Computed values

- Sc$_{6}$ZrS$_{8}$ [Fm-3m, no. 225]: r2SCAN lattice constant a 10.37 Å
- CrMnPd$_{6}$ [P4/mmm, no. 123], substitutional zinc on the manganese site, 1 in 4: r2SCAN lattice constant a 3.893 Å, unit cell dimension c 7.791 Å, mean dopant–neighbour distance over the 12 closest atoms 2.749 Å, change in cell volume per atom -0.233 %
- Y$_{3}$Pd$_{2}$Sn$_{3}$ [P31m, no. 157], substitutional cobalt on the palladium site, 1 in 6: r2SCAN lattice constant a 7.592 Å, unit cell dimension c 3.725 Å, mean dopant–neighbour distance over the 9 closest atoms 2.875 Å, change in cell volume per atom -1.178 %
- La$_{2}$NiAl$_{4}$Ge$_{2}$ [I4/mmm, no. 139]: r2SCAN lattice constant a 4.262 Å, unit cell dimension c 19.98 Å, ρ 5.396 g cm⁻³, average nearest-neighbor distance ⟨d$_{NN}$⟩ 2.684 Å, minimum atomic pair distance r$_{min}$ 2.490 Å
- SnHgRb2Te4 [I-42m, no. 121]: PBEsol lattice constant a 8.754 Å, unit cell dimension c 7.369 Å; vs expt.: a = 8.766, c = 7.353 Å (100 K, diffraction)
- SnC [P2/m]: r2SCAN lattice constant a 4.688 Å, b-axis length 3.618 Å, unit cell dimension c 5.902 Å, ρ 4.726 g cm⁻³, average nearest-neighbor distance ⟨d$_{NN}$⟩ 1.765 Å, mean Sn–neighbor distance (2 nearest neighbors) 2.189 Å
- NbMo$_{4}$, (010)-oriented film, about 9 Å thick ({110} on the underlying cubic axes): PBEsol lattice constant a 3.154 Å, b-axis length 22.26 Å, average nearest-neighbor distance ⟨d$_{NN}$⟩ 2.666 Å, z$_{max}$ − z$_{min}$ of the atomic positions 6.796 Å
- AgIn$_{2}$Po$_{3}$At [P1, no. 1]: r2SCAN lattice constant a 4.602 Å, b-axis length 7.941 Å, unit cell dimension c 8.177 Å